We ran SOGGA on Ag2InBi3 (space group Amm2) and found that its D(E) averaged from about 0.2 eV below to about 0.2 eV above E$_{F}$ is 0.433 states/eV per atom.

When TiPt8 (space group I4/mmm) (+1% uniaxial strain along [001], other dimensions held) is calculated with r2SCAN, the D(E) averaged from about 0.2 eV below to about 0.2 eV above E$_{F}$ is 0.905 states/eV per atom, the strain energy per atom is 1.573 meV/atom and the uniaxial normal stress (compression negative) is 3.353 GPa.

We ran PBEsol on orthorhombic TiSnAg$_{2}$Te$_{4}$ (space group Fmm2) and found that its bulk modulus K is 32 GPa.

When NbSn2S6 (space group C2/m) (-3% uniaxial strain along [001]) is calculated with r2SCAN+rVV10, the D(E) averaged from about 0.2 eV below to about 0.2 eV above E$_{F}$ is 0.210 states/eV per atom.

We ran BLYP+D3 on 36H-SiC (space group P3m1) (+6.75% shear strain between [0001] and [11-20]) and found that its calculated VBM–CBM gap is 1.7 eV. Experimentally, unstrained SiC (α, P63mc) has a band gap of 3.1 eV (300 K).

We ran LDA on NiAs-type scandium monotelluride and found that its volume is 24 Å³/atom.

When tetragonal Cr$_{3}$Pb$_{2}$As$_{2}$O$_{2}$ (space group I$\bar{4}$m2) (-3% biaxial strain in (001), no Poisson relaxation) is calculated with PBEsol, the net spin moment is 0.4 μB per atom.

We ran r2SCAN on Ba2NiO3F (space group P4/nmm) and found that its stiffness matrix element C13 is 59.77 GPa, its stiffness matrix element C33 is 132.8 GPa, its stiffness matrix element C44 is 33.06 GPa, its maximum spin magnetic moment on a single atom is 0.972 μB, its ν$_{VRH}$ is 0.301 and its polycrystalline P-wave velocity is 4.932 km/s.

We ran HSEsol on orthorhombic SnHgNa$_{2}$S$_{2}$Te$_{2}$ (space group Fmm2) and found that its calculated VBM–CBM gap is 0.6 eV.

We ran sX-LDA on orthorhombic AlGaPAs (space group Pmm2) (-3% (001) biaxial strain) and found that its calculated minimum direct energy gap is 1.841 eV.

When tetragonal InTi$_{8}$C$_{4}$ (space group I4/m) is calculated with LDA, the D(E) averaged from about 0.4 eV below to about 0.4 eV above E$_{F}$ is 0.631 states/eV per atom.

We ran SCAN+rVV10 on Cu2In3Sn (space group Cmmm) and found that its D(E) averaged from about 0.2 eV below to about 0.2 eV above E$_{F}$ is 0.395 states/eV per atom.

When Ba2Li6In (space group P-3m1) is calculated with HSE06, the lowest q = 0 optical phonon frequency ν$_{opt}$ (minus sign if imaginary) is 61.47 cm-1.

We ran r2SCAN on ScInCS (space group P2/m) (+0.5% uniaxial strain along [001]) and found that its lattice parameter a is 6.074 Å, its lattice constant b is 3.510 Å, its lattice constant c is 6.431 Å, its density ρ is 5.240 g/cm^3, its mean nearest-neighbour distance is 2.419 Å and its d$_{min}$(S–first shell) is 2.680 Å.

We ran rev-vdW-DF2 on monoclinic titanium(IV) telluride (space group C2/m) and found that its volume is 27 Å³/atom. When TiTe2 (P-3m1) is measured, the volume is 26.76 Å³/atom (diffraction).

We ran vdW-DF on triclinic Zn$_{3}$CaO$_{4}$ (space group P1) (P1-type order, 42% pairs of dissimilar atoms) and found that its volume is 14 Å³/atom.